{"formula": "WMoTe4", "case": "sheet", "xc": "PBE0@PBE", "IP [eV]": 5.26}
{"formula": "monoclinic IrPt2NiSi4", "sg": "Pm", "case": "-1.5% biaxial strain in the (100) plane", "xc": "DFT (LDA)", "lattice parameter a [angstrom]": 5.425, "b [angstrom]": 3.433, "lattice constant c [angstrom]": 5.796, "mass density [g/cm³]": 11.59, "average distance from each atom to its closest neighbor [angstrom]": 2.348, "distance from nickel to the closest atom in its first coordination shell [angstrom]": 2.312}
{"formula": "tetragonal HfO2 (hafnium oxide)", "sg": "P42/nmc", "experimental value": "HfO2 (monoclinic, P21/c): smallest direct gap = 5.61 eV (powder, 300 K, diffuse reflectance)", "xc": "HSE06@PBE", "theoretical smallest valence-to-conduction band gap at the same k-point [eV]": 6.435}
{"formula": "RuPtGeSi", "sg": "P21", "case": "-0.75% biaxial strain in the (010) plane", "xc": "DFT-PBE", "atomic volume [Å^3/atom]": 14.3}
{"formula": "CdZn3S3Se", "sg": "Cm", "case": "-0.8% biaxial strain in the (001) plane", "xc": "DFT-r2SCAN", "remark": "without LO-TO splitting", "highest Γ-point phonon frequency [cm^-1]": 327}
{"formula": "NbO2 (niobium dioxide)", "case": "two-dimensional crystal, -1.6% uniaxial strain along a shortest lattice vector", "xc": "DFT-r2SCAN", "remark": "doubtful: the cells may differ in a second way, such as a distortion that only some of them made, so their differences needn't come from the stated change", "work function Φ [eV]": 7.07}
{"formula": "L10 NiFe", "case": "+2% biaxial strain in the (001) plane, other dimensions held", "xc": "DFT-PBEsol", "lowest zone-centre optic mode frequency (negative when imaginary) [cm^-1]": 202.1}
{"formula": "Mg4Sb2Se", "sg": "P4/mmm", "xc": "DFT (LDA)", "mass density [g/cm³]": 3.891, "average distance from each atom to its closest neighbor [angstrom]": 2.791, "lattice parameter a [angstrom]": 5.673, "lattice constant c [angstrom]": 5.566, "avg. NN distance at the Sb site (6 neighbors) [angstrom]": 2.819}
{"formula": "hexagonal NbReS4", "sg": "P-6m2", "xc": "DFT-PBE", "density of states within about 0.2 eV of the Fermi energy [states/eV per atom]": 0.753}
{"formula": "Nb6AlIn", "sg": "Pm-3", "xc": "PET-OMat-S (machine-learned potential)", "lowest zone-centre optic mode frequency (negative when imaginary) [cm^-1]": 52.85}
{"formula": "tetragonal Zr2SiN4", "sg": "I-42d", "xc": "DFT-PBE", "formation energy from the elements [eV/atom]": -1.32}
{"formula": "trigonal MgCdZnO3", "sg": "P3m1", "case": "+1.5% uniaxial strain along [1-100], other dimensions held", "xc": "DFT-PBE", "lowest zone-centre optic mode frequency (negative when imaginary) [cm^-1]": 90.00}